Simulation summary

ZrSe2 (space group P-3m1) | DFT (LDA) | average volume per atom: 23.3 A^3/atom
anatase (titania), at 12 GPa | Buckingham (force field) | average volume per atom: 10.6 A^3/atom [experiment: TiO2 (I41/amd) at ambient pressure: volume = 11.37 Å³/atom (298 K, diffraction)]
monoclinic Na3LiNb4O12 (space group C2), +0.75% equibiaxial strain in (001) | DFT-r2SCAN | average volume per atom: 13.7 A^3/atom
orthorhombic Sr2HfTiO6 (space group Pmm2), uniaxial [010] strain of +1% | SevenNet-l3i5+D3(BJ) (machine-learned potential) | average volume per atom: 13.2 A^3/atom